Computed values

crystal  space group  system  functional  remark  result  experimental value
BN  F-43m  O substituting for N, 1 in 27  PBE+D3  doubtful  total spin magnetic moment of the cell 0.388 μ_B; max. atomic spin moment m_s 0.011 μ_B  -
Ca4Ag2PbBi  R-3m, no. 166  Au_Ag defect, 1 out of 8  PBE  -  substitution energy -0.8 eV  -
GaTeCl  Pnnm, no. 58  2D sheet, 2 layers thick  r²SCAN+D3(BJ)  -  cleavage energy E_cl 0.2 J m⁻²  -
ordered CdS0.5Se0.5  P3m1, no. 156  V_Cd⁰ defect (site 3 of 6), 36-site supercell, all Δμ = 0 relative to the elemental phases  PET-OMat-S (machine-learned potential)  -  ΔE_f 3.1 eV  -
beta-GaAlO3(1 0 0)  C2/m, no. 12  film 17.7 angstroms in thickness  SevenNet-l3i5 (machine-learned potential)  -  surface formation energy 0.6 J m⁻²  -
Sb2Se2Te  R-3m, no. 166  2D sheet, 1-layer-thick film  PBE+D3  -  CBM depth below vacuum 4.6 eV  -
tetragonal AgInSe2(1 1 0)  -  film 10.9 angstroms in thickness  HSEsol  -  theoretical lowest direct band-gap energy E_dir 1.804 eV  bulk AgInSe2 (I-42d): band gap = 1.2 eV (powder, optical band gap)
HfTiCo2Sb2  R3m, no. 160  -  r²SCAN  doubtful: it includes the strain energy of another functional's geometry  heat of formation -0.7 eV atom⁻¹  -
GaSe  -  sheet  PBEsol  -  CBM depth below vacuum 3.8 eV  -
B31 NiSi(0 0 1)  -  film 5.6 angstroms in thickness  r²SCAN  doubtful: it includes the strain energy of another functional's geometry  surface formation energy 2.0 J m⁻²  -
NbMo2CN2  P3m1, no. 156  P_C defect, 1 out of 4  PBE  -  N(E) within ~0.4 eV of E_F 0.354 states/eV per atom  -
Ag  -  (001) slab, roughly 8 Å in thickness, outermost Ag sites occupied by Co  PBEsol  -  avg. NN distance r_NN 2.631 Å; height difference Δz between the highest and lowest atoms 5.408 Å; minimum distance d_min from a substitution site to any atom in the rest of the slab 2.631 Å  -
ZrTaC2(10-10)  R-3m, no. 166  film 5.6 angstroms in thickness  LDA  -  electron work function 4.4 eV  -
ordered Sn0.5Si0.5O2(0 1 0)  Cmmm, no. 65  film 13.0 angstroms in thickness  LDA  -  IP 7.6 eV  -
AgCuI2(11-20)  P3m1, no. 156  film 6.5 angstroms in thickness  MACE-MPA-0 (machine-learned potential)  -  surface formation energy 0.0 J m⁻²  -
InGaAlP3(0 1 0)  Imm2, no. 44  film 5.9 angstroms in thickness  r²SCAN  -  surface formation energy 0.9 J m⁻²  -